monoclinic KGd2CuMo4O16 (No. 15); DFT (r2SCAN); computed band gap 1.17 eV
orthorhombic Ba2MnAs2 (No. 72); r²SCAN+rVV10; modulus of the manganese nuclear quadrupole coupling e²Qq/h 7.05 MHz; max. NQR freq. (Mn) 2.09 MHz; main component Vzz of the EFG tensor at As -1.17 ×10²¹ V/m²; ηQ(As) 0.76; modulus of the arsenic nuclear quadrupole coupling e²Qq/h 8.81 MHz; max. NQR freq. (As) 4.81 MHz
monoclinic LaMg3Ge2 (No. 12); DFT (r2SCAN); shear modulus G 28.3 GPa; Young's modulus 73.0 GPa; ν 0.29; mass per unit volume 4.40 g/cc; B 57.6 GPa; universal anisotropy index A^U 1.5
rhombohedral AgTcF6 (No. 148); DFT (r2SCAN); formation energy from the elements -2.08 eV atom⁻¹
triclinic C20H24N2O14Rb2 (No. 2); r²SCAN+rVV10 shifted to the HSE06 gap; computed absorption edge offset above Eg 0.28 eV; absorption threshold for vertical transitions at α = 10 μm⁻¹ 2.86 eV; direct absorption coefficient at 589 nm 0.00 per μm; maximum theoretical PV efficiency for a 0.5-micrometer-thick absorber (direct absorption only) 5.9 %
monoclinic Li3Ni2SbO6 (No. 12); r²SCAN+U; modulus of the antimony nuclear quadrupole coupling e²Qq/h 33.4 MHz; max. NQR freq. (Sb) 9.08 MHz
Sc3Fe4Ge2Si2 (Immm); DFT (r2SCAN); main component Vzz of the EFG tensor at Si -2.54 ×10²¹ V/m²; ηQ(Si) 0.51
Sr4V2O4(Se2O5)(SeO3)4 (Fdd2); hybrid DFT (HSE06); computed minimum vertical gap between the valence and conduction bands 4.15 eV; computed electronic band gap Eg with SOC included 4.14 eV [measured: band gap = 2.66 eV (powder, UV-vis diffuse reflectance)]